DFT results

Q: What does DFT-r2SCAN give for cubic Sc2GeS4 (space group Fd-3m, no. 227)?
A: The volume per atom is 22.5 A^3/atom.

Task: estimate the DFT-r2SCAN result for LiTiW3Si8N16 (space group P-6m2).
Answer: volume per atom 10.7 A^3/atom

Q: What does DFT-r2SCAN give for orthorhombic Ni9Co12Te4 (space group Cmcm, no. 63)?
A: The volume per atom is 14.3 A^3/atom.

Q: What does DFT-r2SCAN give for cubic GaMg6O8 (space group Fm-3m, no. 225)?
A: The volume per atom is 9.8 A^3/atom.

When Sc2Cu2O5 (Pna21) is measured, the volume is 11.26 Å³/atom (diffraction).
Task: estimate the DFT-PBEsol result for orthorhombic Sc2Cu2O5 (space group Pna21, no. 33).
Answer: volume per atom 11.1 A^3/atom

Task: estimate the DFT-r2SCAN result for Mo4Al3B4 (space group Immm).
Answer: volume per atom 11.4 A^3/atom

Task: estimate the DFT-r2SCAN result for monoclinic GaScO3 (space group C2/m, no. 12).
Answer: volume per atom 11.8 A^3/atom

Task: estimate the DFT-r2SCAN result for monoclinic AgNb3 (space group C2/m, no. 12).
Answer: volume per atom 17.8 A^3/atom

Q: What does DFT-r2SCAN give for rhombohedral MoTi2Te2S4 (space group R-3m, no. 166)?
A: The volume per atom is 22.4 A^3/atom.

Q: What does DFT-r2SCAN give for orthorhombic Ni2W (space group Immm, no. 71) (spin-unpolarized)?
A: The volume per atom is 12.1 A^3/atom.

Task: estimate the DFT-r2SCAN result for CaCoGe3 (space group Pm-3n).
Answer: volume per atom 17.0 A^3/atom

Measurements on CuN2O6 (Pmn21) find a volume of 12.92 Å³/atom (diffraction).
Task: estimate the r2SCAN+U+rVV10 result for alpha-CuN2O6.
Answer: volume per atom 12.4 A^3/atom

Task: estimate the r2SCAN+rVV10 result for CsHf2PTe2 (space group P-3m1).
Answer: volume per atom 27.2 A^3/atom

Q: What does r2SCANh give for triclinic Ca15BeZrO48Se15 (space group P1, no. 1)?
A: The volume per atom is 13.9 A^3/atom.

In experiments on V3CaO7 (Pnma), the volume is 12.99 Å³/atom (187 K, diffraction).
Task: estimate the r2SCAN+U result for cavoite (V3CaO7).
Answer: volume per atom 13.0 A^3/atom

Task: estimate the DFT-PBEsol result for tetragonal ScZn4Mg11S16 (space group I4/mmm, no. 139).
Answer: volume per atom 17.2 A^3/atom